PBE+D3(BJ) gives trigonal CuBiPCl (space group P3m1, #156) (remark: doubtful) a mean electron mass of 0.43 electron masses.

PBEsol predicts that hexagonal TiC (space group P6_3mc, #186) has a density of 4.528 g/cm³, a mean distance to the nearest neighbour of 2.014 Å, a lattice constant a of 3.139 Å, a lattice constant c of 41.18 Å and a mean distance from the Ti site to its 4 nearest neighbours of 2.085 Å. In experiments on TiC (fcc, Fm-3m), the density is 4.93 g/cm³.

PBE predicts that Nb (space group Im-3m) (+1.5% biaxial strain in the (001) plane) has a volume of 18.3 Å³ per atom. Experimentally, unstrained Nb (Im-3m) has a volume of 17.98 Å³/atom (diffraction).

PBEsol gives matlockite-type BaFCl a volume of 22.7 Å³ per atom. Measurements on it find a volume of 23.56 Å³/atom (diffraction).

PBE gives orthorhombic ordered KTa0.5Nb0.5Se3 (space group Pmm2, #25) a volume of 29.3 Å³ per atom.

MACE-MPA-0 (machine-learned potential) predicts that orthorhombic TiWO5 (space group Pmn2_1, #31) has a shear modulus (Hill average) of 59.44 GPa, a Young's modulus (Hill average) of 157.1 GPa, a Poisson's ratio (Hill average) of 0.321, a longitudinal speed of sound in a polycrystal of 6.469 km/s, a transverse speed of sound in a polycrystal of 3.320 km/s and an elastic Debye temperature of 462.5 K.

SevenNet-l3i5 (machine-learned potential) gives monoclinic TiMo2NiGe8 (space group Pm, #6) (-1% (010) biaxial strain) an energy relative to the unstrained cell of 1.144 meV/atom and a mean in-plane stress, positive in tension of -1.091 GPa.

PBE predicts that orthorhombic LiTaO3 (space group Amm2, #38) (remark: without LO-TO splitting) has a top optical phonon of 679 cm⁻¹.

PBEsol predicts that CsCl-type ZrRu (at 20 gigapascals) has a lattice constant a of 3.142 Å, a density of 10.29 g/cm³, a mean distance to the nearest neighbour of 2.721 Å, a shortest distance from Ru to its first shell of neighbours of 2.721 Å, a longest distance from Ru to its first shell of neighbours of 2.721 Å and a change in volume of -8.126 %. As measured, ZrRu (Pm-3m) at ambient pressure has a = 3.253 Å (diffraction).

PBE gives rhombohedral GeScInS4 (space group R3m, #160) (remark: doubtful: it includes the strain energy of another functional's geometry) an energy of formation of -0.87 eV per atom.

PET-OMat-S (machine-learned potential) gives tetragonal Li6NI3 (space group I4/m, #87) (remark: without LO-TO splitting) a top optical phonon of 584 cm⁻¹.

r2SCAN+rVV10 predicts that tetragonal ZrSiTe (space group P4/nmm, #129) (-0.5% (100) biaxial strain) has an energy relative to the unstrained cell of 0.511 meV/atom and a mean in-plane stress, positive in tension of -0.674 GPa.

r2SCAN predicts that PbZr3C2Ge2 (space group Cmm2) has a lattice constant a of 6.897 Å, a lattice constant b of 8.587 Å, a lattice constant c of 6.012 Å, a density of 6.064 g/cm³ and a mean distance to the nearest neighbour of 2.279 Å.

CHGNet 0.3.0 (machine-learned potential) predicts that rhombohedral As3Al2N2P3 (space group R3m, #160) (at 2.5 gigapascals) has a volume of 17.3 Å³ per atom.

r2SCAN predicts that orthorhombic Pb3SnZr2O9 (space group Cmmm, #65) (remark: doubtful) has a hole mass (harmonic mean over directions) of 1.588 m_e.

PBEsol predicts that HfTaN2 (space group P-6m2) (at 8 GPa) has a computed band gap of 0.00 eV.

PBEsol predicts that tetragonal zircon BiVO4 (at 6 gigapascals) has a lowest optical phonon at the zone centre (negative if imaginary) of -45.20 cm⁻¹, a mean electronic relative permittivity of 5.998, a long-wavelength refractive index (mean over directions) of 2.449 and a birefringence (extraordinary less ordinary index) of 0.372. In the lab, BiVO4 (phase not stated) at ambient pressure shows a refractive index of 2.45 (single crystal, at 670 nm, mean refractive index).

PBEsol gives monoclinic ordered In0.25Ga0.625Al0.125N (space group Cm, #8) (+1.5% (100) biaxial strain) a mean electron mass of 0.13 electron masses.

PET-MAD-S 1.6 (machine-learned potential) predicts that rhombohedral Sn3PbSi (space group R3m, #160) has a bulk modulus of 43 GPa.

PBE+D3(BJ) gives rhombohedral ordered InP0.25As0.25Sb0.5 (space group R3m, #160) (remark: doubtful: it includes the strain energy of another functional's geometry) an energy of formation of -0.05 eV per atom.

rev-vdW-DF2 predicts that PtTe2 (space group P-3m1) (remark: without LO-TO splitting) has a top optical phonon of 164 cm⁻¹.

PET-OMat-S (machine-learned potential) predicts that GeSi4C5 (space group R3m) (+1.5% biaxial strain in the (0001) plane) has an energy relative to the unstrained cell of 7.956 meV/atom and a mean in-plane stress, positive in tension of 7.600 GPa.

GFN1-xTB (tight binding) predicts that trigonal ordered Si0.5Ge0.25Sn0.25 (space group P3m1, #156) (-1.5% (0001) biaxial strain) has a volume of 24.4 Å³ per atom.

PET-OMAD-S (machine-learned potential) gives cubic Pd (space group Fm-3m, #225) a longitudinal speed of sound in a polycrystal of 4.526 km/s, a transverse speed of sound in a polycrystal of 1.631 km/s and an elastic Debye temperature of 226.0 K. Experiment gives it a longitudinal speed of sound of 4372 m/s (polycrystal, 293 K), a transverse speed of sound of 1900 m/s, or 1.9 km/s (fcc) and a Debye temperature of 274 K (low-temperature value).

PBE predicts that NbWO4 (space group I-4m2) has an energy of formation of -2.16 eV per atom.

LDA gives cubic Ag2Se (space group Pn-3m, #224) a hole mass (harmonic mean over directions) of 0.631 m_e, an elastic constant C11 of 50.30 GPa, an elastic constant C12 of 51.99 GPa and an elastic constant C44 of -3.40 GPa. Experiment gives Ag2Se (P212121) a hole mass of 0.54 m_e.

PBEsol gives rhombohedral InAlO3 (space group R-3, #148) a static permittivity of 12.1.

PBE predicts that zinc-blende Si0.5Ge0.5 has a computed band gap of 0.61 eV. As measured, Si0.5Ge0.5 (alloy, amorphous) has an optical gap of 1.43 eV (film, hydrogenated a-Si,Ge:H, about 50 at.% Ge, magnetron sputtered, Tauc plot).

PBEsol predicts that tetragonal V2H (space group I4_1/amd, #141) has a volume of 9.3 Å³ per atom.

PBEsol gives monoclinic Si2CGe (space group Pm, #6) (at 4.5 gigapascals) a volume of 14.8 Å³ per atom.

HSE06 predicts that SnSi2Ge3 (space group I-4m2) has a computed smallest direct gap of 0.752 eV.

Tersoff (force field) gives rhombohedral ordered Ge0.75Si0.25 (space group R3m, #160) (-2.25% biaxial strain parallel to (0001), zero out-of-plane strain) an energy relative to the unstrained cell of 15.16 meV/atom and a mean in-plane stress, positive in tension of -5.160 GPa.